| Compound | Symmetry | Case | Method | Remark | Calculated electronic band gap [eV] | experiment |
|---|---|---|---|---|---|---|
| Co2NBr | C2 | - | r²SCAN+rVV10 | - | 0.00 | - |
| monoclinic GaAlO3 | C2/m | - | HSE06 | - | 5.14 | GaAlO3 (alloy, R-3c): band gap 6.45 eV (film, XPS energy-loss onset) |
| Zr4TaNbN6 | Pm | - | r2SCAN | - | 0.00 | - |
| gamma-magnesium orthosilicate | - | - | r²SCAN+rVV10 | - | 5.98 | Mg2SiO4 (Pnma): optical gap 8.4 eV (optical absorption and reflectivity) |
| yttrium chromium zirconium oxide YCr2ZrO6 | P21 | - | HSE06 | - | 1.23 | - |
| Bi2O3 | P3121 | - | DD-RSH-CAM with spin-orbit coupling | - | 4.24 | Bi2O3 (phase not stated): band gap 2.8 eV (n-type) |
| thallium neodymium telluride TlNdTe2 | R-3m | start: r²SCAN | GW (G0W0 from r²SCAN) | 4f levels left out | 1.48 | - |
| aluminum phosphate | P21/c | - | HSE06 | - | 7.01 | AlPO4 (phase not stated): optical gap 8.1 eV |
| silver tantalum selenide Ag2Ta2Se5 | R-3m | - | r²SCAN+rVV10 | - | 0.00 | - |
| intermetallic CsAuSn2 | Fd-3m | - | HSE06 | - | 0.00 | - |
| IrP2O5 | C2/c | - | r²SCAN+rVV10 | - | 0.00 | - |
| titanium gallium germanide Ti6GaGe | Fm-3m | - | r2SCAN | - | 0.00 | - |
| α-tin monoxide | - | - | HSE06 | - | 0.27 | band gap 0.7 eV (indirect, approximate) |
| intermetallic NiPd6Ga | P4/mmm | - | r2SCAN | - | 0.00 | - |
| Sr2GeO3 | Pbcn | - | r2SCAN | - | 3.08 | - |
| ordered Cs0.5Li0.5Cl | P4/nmm | - | r²SCAN0 | - | 7.60 | - |